Simulation summary

r2SCAN gives tetragonal Ba$_{2}$IBr$_{3}$ (#115) a cell volume per atom of 41 Å^3/atom.

HSE06 gives tetragonal Ga$_{5}$PdSc (#123) a cell volume per atom of 17 Å^3/atom.

rVV10 gives CaBi2O4 (R-3m) a cell volume per atom of 19 Å^3/atom.

In the lab, Cu2As (P4/nmm) shows a volume of 14.21 Å³/atom (diffraction). GAM gives cubic Cu$_{2}$As (#225) a cell volume per atom of 16 Å^3/atom.

PBEsol gives trigonal AlInN$_{2}$ (#156) (at 2 GPa) a cell volume per atom of 13 Å^3/atom.

MS-B86bl gives trigonal AlInScN$_{3}$ (#156) a cell volume per atom of 11 Å^3/atom.

HSE12s gives triclinic InAlZn$_{2}$Ag$_{2}$Se$_{6}$ (#1) a cell volume per atom of 25 Å^3/atom.

As measured, ZnTe (F-43m) has a volume of 28.22 Å³/atom (diffraction). PBEsol predicts that ZnTe (R3m) has a cell volume per atom of 28 Å^3/atom.

vdW-DF2 gives tetragonal BiZrSc (#129) a cell volume per atom of 27 Å^3/atom.

LDA predicts that monoclinic Al$_{4}$NbTi$_{3}$ (#6) has a cell volume per atom of 16 Å^3/atom.

HISS predicts that tetragonal AgCoBa$_{2}$C (#123) has a cell volume per atom of 25 Å^3/atom.

r2SCAN predicts that tetragonal Co$_{2}$YSiP (#107) has a cell volume per atom of 14 Å^3/atom.